Calculated properties

crystal & space group & system & measured & method & remark & result \\
\hline
SnZr2Er & No. 63 & - & - & r²SCAN & - & V/N 23.7 A^3/atom \\
Sn2CuSr & No. 63 & - & - & r²SCAN & - & bulk modulus K 55 GPa \\
Ti3Tc2Zn & P-3m1 & - & - & r²SCAN+rVV10 & - & elastic shear modulus 72 GPa; elastic modulus 192 GPa \\
MoYN2 & No. 62 & (1 1 1)-oriented surface & - & r²SCAN & - & surface energy σ 2.10 J m-2 \\
TiGeTe4 & No. 10 & - & - & r²SCAN+rVV10 & - & exfoliation energy (E_exf) 21.05 meV Å⁻² \\
MoRb2O4 & No. 62 & (0 1 0)-oriented surface & - & r²SCAN+rVV10 & - & surface energy σ 0.36 J m-2 \\
Er2BaTe4 & No. 62 & - & - & r²SCAN+rVV10 & - & elastic shear modulus 24 GPa; elastic modulus 62 GPa \\
Mn2AlSi & I4/mmm & - & - & r²SCAN & - & equilibrium crystal shape (ECS) elongation 1.13; flatness of the minimum-surface-energy crystal shape 1; area-weighted mean surface energy from the Wulff construction 1.416 J m-2; formation energy at a particle size of 5 nm -0.155 eV atom⁻¹; sphericity of the equilibrium crystal shape 0.90 \\
Al3Ir2Li3 & No. 160 & - & - & r²SCAN & - & formation energy per atom -0.66 eV atom⁻¹ \\
FeV & No. 227 & - & FeV (Pm-3m): volume 12.32 Å³/atom (diffraction) & r²SCAN & - & V/N 12.3 A^3/atom \\
Mg2HgSe3 & Cc & - & - & r²SCAN+rVV10 & - & mass density 4.99 g/cm³; formation energy with respect to competing phases 33 meV atom⁻¹; atomisation energy per atom 3.11 eV atom⁻¹ \\
InOF & Fddd & - & - & a search for surface states (r²SCAN) & may differ on a face or cut of like energy & calculated band gap narrowing due to unoccupied surface states 0.10 eV; calculated band gap narrowing due to occupied surface states 0.00 eV; calculated total in-gap energy width of surface states 0.10 eV \\
Hf2ZrC2 & R-3m & (01-18) surface & - & r²SCAN & - & E_vac − E_F 3.35 eV \\
La3AgSnS7 & P63 & (10-11) surface & - & r²SCAN & may be polar & surface energy σ 0.67 J m-2 \\
Nb2SrO4 & No. 57 & (1 0 0)-oriented surface & - & r²SCAN+rVV10 & - & semilocal ionisation potential IP = E_vac − E_V 3.58 eV; EA (semi-local DFT) 2.27 eV \\
Co6UGe6 & No. 191 & - & - & r²SCAN & - & net spin moment 0.22 μ_B/atom \\